How well do first-principles methods describe UBe13 (Fm-3c)?

Bulk modulus. Calculations give 115 GPa with DFT (r2SCAN). Measurements give 108 GPa (298 K, diamond-anvil X-ray diffraction).

Volume. Calculations give 9.55 Å³/atom with DFT (r2SCAN). In the lab it is 9.67 Å³/atom (diffraction).

Plasma energy. Calculations give 2.29 eV with DFT (r2SCAN). Experiment gives 5.9 eV (free-carrier plasma energy, reflectivity).

C44. Calculations give 131 GPa with DFT (r2SCAN). Experiment gives 134 GPa (298 K, inelastic neutron scattering).

Band gap. Calculations give 0.00 eV with DFT (r2SCAN). Experiment gives 0 eV (a metal, no gap).

Formation energy. Calculations give -0.122 eV/atom with DFT (r2SCAN). In the lab it is -165 kJ/mol, or -0.122 eV per atom (formation enthalpy, at 298 K, by solution calorimetry) and -163.6 kJ/mol, or -0.1211 eV/atom (formation enthalpy, single crystal, 298.15 K, acid solution calorimetry).

C11. Calculations give 305 GPa with DFT (r2SCAN). Measurements give 265 GPa (298 K, inelastic neutron scattering).

Density. Calculations give 4.41 g/cm³ with DFT (r2SCAN). In the lab it is 4.371 g/cm³ (X-ray density).